DFT results

bismuth tantalate (Cmmm) was studied in GGA-PBE, where its formation energy equals -2.06 eV per atom.
SnSi2 (tin silicide) (I-4m2) was studied in GGA-PBE, where its bulk modulus equals 65 GPa.
A 2D slab of PbSb2Te4 was studied in PW91, where its calculated smallest direct gap equals 1.060 eV.
the Co-Fe compound CoFe (C2/m) was studied in PET-OMat-S (machine-learned potential), where its volume equals 11.4 Å³ per atom. As measured, CoFe (Pm-3m) has a volume of 11.66 Å³/atom (diffraction).
AgAuCd2As2 (silver gold cadmium arsenide) (R3m) was studied in GGA-PBE, where its density of states within about 0.2 eV of the Fermi level equals 0.295 states/eV per atom.
Within r²SCAN+rVV10, YAlInN3 (yttrium aluminum indium nitride) (P3m1) is found to have a lowest optical phonon at the zone centre (negative if imaginary) of 110.5 cm⁻¹.
Pt2Si (Fm-3m) was studied in GGA-PBEsol, where its bulk modulus equals 233 GPa.
cubic perovskite BTO was studied in PBEsol0, where its calculated smallest direct gap equals 3.903 eV. As measured, BaTiO3 (Pm-3m) has a band gap of 3.41 eV (thermal gap from high-temperature equilibrium conductivity (above 600 C), conductivity minimum vs PO2).